Computed values

At the DFT-PBEsol level, ordered CoS0.5Se0.5 in P-6m2, hexagonal shows a mean atomic volume of 13.0 Å³ per atom.
At the DFT-PBE level, Bi2Na2S3Te in Cm, monoclinic shows a mean atomic volume of 26.7 Å³ per atom.
According to DFT-PBEsol, Al10WNb in P321, trigonal (2/2 superlattice) has a mean atomic volume of 15.6 Å³ per atom.
At the PET-OMAD-S (machine-learned potential) level, ZnCdSSe in R3m, rhombohedral shows a mean atomic volume of 23.5 Å³ per atom.
At the DFT-PBE level, Sn2SiGeC4 in P3m1 (1 + 1 superlattice) shows a mean atomic volume of 13.8 Å³ per atom.
Measurements on TaLiO3 (R3c) find a volume of 10.57 Å³/atom (293 K, diffraction). According to DFT-PBEsol, LiNbO3-type TaLiO3 has a mean atomic volume of 10.5 Å³ per atom.
According to DFT-PBEsol, Zn4Ni2PtPd in Pmmm, orthorhombic (2/2 superlattice) has a mean atomic volume of 12.7 Å³ per atom.
According to revPBE, CoRu2Mo in P-6m2, hexagonal has a mean atomic volume of 13.8 Å³ per atom.
At the SevenNet-l3i5 (machine-learned potential) level, NiPdCoMn in Pmmm, orthorhombic shows a mean atomic volume of 12.7 Å³ per atom.
Measurements on AlAg2Sc (Fm-3m) find a volume of 17.68 Å³/atom (diffraction). At the PET-OMAD-S (machine-learned potential) level, AlAg2Sc in Fm-3m, cubic shows a mean atomic volume of 17.2 Å³ per atom.
At the vdW-DF-cx level, Mg3Sb2P4 in P-43m shows a mean atomic volume of 26.1 Å³ per atom.
At the GFN1-xTB (tight binding) level, GaAlPAs in Pmm2, orthorhombic (1/1 superlattice) shows a mean atomic volume of 22.2 Å³ per atom.
At the PET-OMat-S (machine-learned potential) level, NiMnInAl in P4/mmm, tetragonal (2/2 superlattice) shows a mean atomic volume of 14.4 Å³ per atom.
According to Stillinger-Weber (force field), Zn3CdSeSTe2 in P3m1, trigonal (2/2 superlattice) has a mean atomic volume of 25.9 Å³ per atom.
According to GFN1-xTB (tight binding), AlGaP2 in P3m1 (1 + 1 superlattice) has a mean atomic volume of 21.9 Å³ per atom.
At the PET-MAD-S 1.6 (machine-learned potential) level, SnZnSbAs in I2_12_12_1, orthorhombic (1/1 superlattice) shows a mean atomic volume of 28.3 Å³ per atom.
According to PET-MAD-S 1.6 (machine-learned potential), ordered PtGe0.5Si0.5 in Pmc2_1, orthorhombic has a mean atomic volume of 15.8 Å³ per atom.
According to PET-MAD-S 1.6 (machine-learned potential), Mo3Ir in Pm-3n has a mean atomic volume of 15.3 Å³ per atom.
According to DFT (r2SCAN), ordered Mo0.5W0.5B4 in Pmmm, orthorhombic (1/1 superlattice) has a mean atomic volume of 8.5 Å³ per atom.
Experimentally, SrH2 (Pnma) has a volume of 14.93 Å³/atom (293 K, diffraction). According to PBE+D3(BJ), SrH2 in Fm-3m, cubic has a mean atomic volume of 16.3 Å³ per atom.
In experiments on MgAu (Pm-3m), the volume is 17.48 Å³/atom (diffraction). At the MS2 level, B2 MgAu in Pm-3m shows a mean atomic volume of 17.3 Å³ per atom.
According to RPBE, In3Mg3SiGe in Pm, monoclinic (1/1 superlattice) has a mean atomic volume of 24.6 Å³ per atom.
At the SevenNet-0 (machine-learned potential) level, MgLiNaGeO4 in C2/m, monoclinic (2/2 superlattice) shows a mean atomic volume of 10.1 Å³ per atom.
According to DFT (r2SCAN), BiLaTe2F2 in P3m1, trigonal (1/1 superlattice) has a mean atomic volume of 27.5 Å³ per atom.
According to DFT (r2SCAN), Zr4CN3 in C2/m, monoclinic has a mean atomic volume of 12.3 Å³ per atom.
According to DFT-PBE, Li2HfV in Pmmm has a mean atomic volume of 17.4 Å³ per atom.
At the DFT-PBE level, NbTiSi2 in Immm, orthorhombic shows a mean atomic volume of 15.3 Å³ per atom.
According to DFT-PBEsol, ScAlN2 in P4/mmm has a mean atomic volume of 9.9 Å³ per atom.
Experiment gives CoTe2 (Pnnm) a volume of 21.60 Å³/atom (diffraction). At the AM05 level, CoTe2 in P-3m1 shows a mean atomic volume of 22.1 Å³ per atom.
According to DFT (r2SCAN), YScAl2N4 in Cm has a mean atomic volume of 11.0 Å³ per atom.
As measured, TiSe (Pnma) has a volume of 17.56 Å³/atom (diffraction). According to DFT-PBEsol, TiSe in Pnma, orthorhombic has a mean atomic volume of 16.8 Å³ per atom.
According to DFT (r2SCAN), ZrWSn2Se4S4 in P2 (2 + 2 superlattice) has a mean atomic volume of 25.2 Å³ per atom.